We ran PET-OMAD-S (machine-learned potential) on InV4C3 (space group P63/mmc) and found that its shear modulus (Hill average) is 122.1 GPa, its Young's modulus (Hill average) is 304.4 GPa, its elastic constant C11 is 368.8 GPa, its elastic constant C12 is 109.0 GPa, its elastic constant C13 is 129.6 GPa and its elastic constant C33 is 330.5 GPa.
As measured, unstrained GaCuSSe (I-42d) has an optical gap of 1.92 eV (absorption). When GaCuSSe (space group Cc) ((001) in-plane biaxial strain of +1.5%) is calculated with HSE06+D3(BJ)-ATM, the calculated band gap is 1.47 eV.
When ordered W0.5Mo0.5O3 (space group P21/m) ((001) in-plane biaxial strain of +2%) is calculated with DFT-LDA, the calculated band gap is 0.00 eV.
We ran SCAN on Ge2Si (space group C2/m) (+1% biaxial strain in the (001) plane) and found that its energy relative to the unstrained cell is 2.245 meV/atom and its mean in-plane stress, positive in tension is 1.694 GPa.
When Ca6PSbCl6 (space group P4/mmm) is calculated with PET-OMAD-S (machine-learned potential), the shear modulus (Hill average) is 25.19 GPa, the Young's modulus (Hill average) is 62.07 GPa, the elastic constant C11 is 92.38 GPa, the elastic constant C12 is 11.65 GPa, the elastic constant C13 is 11.78 GPa and the elastic constant C33 is 92.15 GPa.
In experiments on CdS (P63mc), the volume is 25.12 Å³/atom (diffraction). When wurtzite cadmium(II) sulfide is calculated with RPBE, the volume is 27.1 Å³ per atom.
We ran HSE06@PBE on a two-dimensional (2D) nanosheet of In6TeS5 (uniaxially strained by +1.5% along a shortest lattice vector, transverse dimensions unchanged) (remark: doubtful) and found that its ionization potential is 6.72 eV.
In the lab, unstrained Ba2ZrTiO6 (alloy, Pm-3m) shows a band gap of 3.3 eV (diffuse reflectance). We ran RPBE on Ba2ZrTiO6 (space group Pmm2) (+1% biaxial strain in the (010) plane, other dimensions held) and found that its calculated band gap is 2.37 eV.